Computed values

formula	symmetry	system	observed	theory	remark	result
delafossite copper aluminum oxide	R-3m	-1.6% biaxial strain in the (0001) plane	-	PET-OMat-S (machine-learned potential)	-	strain-induced change in total energy 5.639 meV atom⁻¹; avg. in-plane stress (+ = tension) -5.804 GPa
NiTiO3	R3c	+1% biaxial strain in the (0001) plane	unstrained NiTiO3 (R-3): volume 10.11 Å³/atom (diffraction)	DFT-PBE	-	volume per atom 10.3 Å^3/atom
wurtzite magnesium telluride	-	+1.6% biaxial strain in the (11-20) plane	unstrained MgTe (β, wurtzite, P63mc): band gap 3.49 eV (direct)	HSE06@PBE	-	computed VBM–CBM gap 2.95 eV
monoclinic AlAsGa3N3	Cm	-	-	DFT-PBEsol	-	average DOS within approximately ±0.2 eV of the Fermi level 0.065 states/eV per atom
tetragonal Ag2LiTl	I4/mmm	-	-	DFT-r2SCAN	doubtful: it includes the strain energy of another functional's geometry	ΔEf -0.09 eV atom⁻¹
Tm2PtCrO6	P21/c	-	-	PBE+U	-	ΔEf -2.75 eV atom⁻¹
hexagonal close-packed titanium	-	-2.4% biaxial strain in the (0001) plane	-	DFT-PBE	without LO-TO splitting	maximum zone-center phonon frequency (no LO-TO splitting) 194 cm⁻¹
double perovskite Ba2CoMoO6	-	at 5 GPa	Ba2CoMoO6 (Fm-3m) at ambient pressure: ordered moment 2 μB (for Co, 4 K, neutron diffraction)	WC	-	average DOS within approximately ±0.2 eV of the Fermi level 0.435 states/eV per atom; degree of spin polarisation around EF -98.38 %; largest local spin magnetic moment μ_spin 2.608 Bohr magnetons